PET-OMat-S (machine-learned potential) run on rhombohedral perovskite lanthanum gallate, +3.6% axial strain along [1-100] at fixed cross-section finished: strain energy = 12.17 meV atom⁻¹, uniaxial stress σ (positive in tension) = 8.417 GPa
PET-OMAD-S (machine-learned potential) run on SrSi2-type barium disilicide finished: compression modulus = 51 GPa [experiment: BaSi2 (Pnma): bulk modulus 27.9 GPa]